formula; symmetry; case; functional; remark; result; experiment
Mn2Pd3Cu; P4/mmm; -; r2SCAN; doubtful: it relaxed to a cell whose proportions differ from the given one's by over 8%; formation energy per atom -0.41 eV atom⁻¹; -
Li2MgCl2Br2; Cmmm; -; HSE06; -; min. optical phonon freq. at Γ (imag. as negative) 66.12 cm^-1; -
CdHg2MgTe4; Pm; -; PBEsol; doubtful: the gap is so narrow that the bands may be inverted; conduction-band effective mass 0.03 m_e; -
Nb3Ti2Mo4; P-3m1; -; PBEsol; doubtful; density of states within about 0.2 eV of the Fermi energy 1.010 states/eV per atom; -
S2TeZn3; I-4m2; -1% uniaxial strain along [001]; LDA; -; average volume per atom 21.6 Å^3/atom; -
AlCaN3Sr2; P4/mmm; -; BEEF-vdW; without LO-TO splitting; highest Γ-point phonon frequency 937 cm^-1; -
PSi; R3m; +3% uniaxial strain along [1-100], other dimensions held; rev-vdW-DF2; -; calculated Eg 0.00 eV; unstrained PSi (Cmc21): band gap 1.71 eV
GaMoNbSc; P4mm; -0.5% biaxial strain in the (110) plane; PET-OMat-S (machine-learned potential); -; average volume per atom 17.7 Å^3/atom; -
Hf4N; Cmmm; on the lattice of Ti4N; MS-PBEl; -; density of states within about 0.2 eV of the Fermi energy 0.505 states/eV per atom; -
CPSb2Zr4; P-3m1; -; PET-OMat-S (machine-learned potential); -; min. optical phonon freq. at Γ (imag. as negative) 85.71 cm^-1; -
Cd8SeTe7; P-42m; on the lattice of Hg8SeTe7; GW (G0W0@r2SCAN); -; calculated Eg^dir 1.557 eV; -
Sr4SbTe2Cl; I4/mmm; -; PBEsol; -; min. optical phonon freq. at Γ (imag. as negative) 37.36 cm^-1; -
BaLaS2F; P4/nmm; -; HISS+SOC; -; calculated Eg 1.53 eV; -
Cd3Se2Te; I-4m2; -; BEEF-vdW; -; average volume per atom 32.7 Å^3/atom; -
hexagonal Si2V; -; -; SCAN+rVV10; -; average volume per atom 12.4 Å^3/atom; volume 12.82 Å³/atom (diffraction)
Ga5PAs3Sb; R3m; +1.5% uniaxial strain along [11-20]; PBEsol; -; "c 49.36 Å; volumetric mass density 5.144 g/cm³; mean distance to the closest neighbouring atom 2.441 Å; shortest As–neighbor distance in the first coordination shell 2.434 Å; largest As–ligand distance in the first coordination shell 2.478 Å; average Poisson strain -0.391 %"; -
Ga2N3ScZr6; C2/m; -; r2SCAN; -; min. optical phonon freq. at Γ (imag. as negative) 48.35 cm^-1; -
Sn; Fmmm; -; optB88-vdW; -; calculated Eg 0.00 eV; Sn (α, Fd-3m): band gap 0.0 eV (0 K)
B2Ir2LaN; I4/mmm; +1.6% uniaxial strain along [001]; r2SCAN; -; "density of states within about 0.2 eV of the Fermi energy 0.183 states/eV per atom; elastic strain energy 2.369 meV/atom; axial stress under uniaxial loading (tensile positive) 3.951 GPa"; -
Al2B2NAs3; Cm; -; r2SCAN; -; "volumetric mass density 4.044 g/cm³; mean distance to the closest neighbouring atom 1.901 Å; lattice parameter a 12.31 Å; lattice constant b 3.475 Å; c 6.451 Å; lattice parameter β (conventional cell) 110.7 degrees"; -
KLi2SSbSe3; Cm; -; r2SCAN; -; "average high-frequency dielectric constant 4.668; mean long-wavelength refractive index 2.160"; -
Ca5Mg; P4/mmm; -; LDA; doubtful: it relaxed to a cell whose proportions differ from the given one's by over 8%; average volume per atom 34.7 Å^3/atom; -
FIrS; P3m1; at 6 GPa; HSE06+D3; -; relative volume variation -10.55 %; -
Al2BaC2; P-3m1; -; r2SCAN+D3(BJ); -; density of states within about 0.2 eV of the Fermi energy 0.200 states/eV per atom; -
GeHf2O8Si; I-4m2; -; LDA; -; calculated Eg^dir 4.755 eV; -
AgInTiZr; P4mm; on the lattice of ZrTiCuIn; PBEsol; -; "density of states within about 0.2 eV of the Fermi energy 0.762 states/eV per atom; ħω_p (directional average) 4.117 eV; Drude plasma frequency for light polarized in the basal plane 4.523 eV; c-axis unscreened plasma energy 3.153 eV; ⟨ρλ⟩ (orientational average) 12.94 10⁻¹⁶ Ω m²; bulk resistivity × MFP, basal plane 10.11 10⁻¹⁶ Ω m²"; -
Ge3S4Se2; P3m1; -; HSE06; -; calculated Eg 0.66 eV; -
CaCuNiSi; P63mc; -; PET-OMat-S (machine-learned potential); -; "stiffness matrix element C44 21.79 GPa; νH 0.280; isotropic aggregate VP 5.330 km/s; vt (polycrystal) 2.948 km/s; Debye temperature (elastic) 377.2 K"; -
BaIrNiO6Sr; F-43m; -; TPSS; -; "harmonic mean of the directional hole effective masses 1.865 m_e; maximum spin magnetic moment on a single atom 1.699 μ_B"; -
GeHfN2O; I4mm; -; r2SCAN; -; average volume per atom 15.2 Å^3/atom; -
BaH2Pd; R-3m; -; r2SCAN; without LO-TO splitting; highest Γ-point phonon frequency 1841 cm^-1; -
Hg3S3SeZn; Pm; -; Stillinger-Weber (force field); -; bulk modulus B 68 GPa; -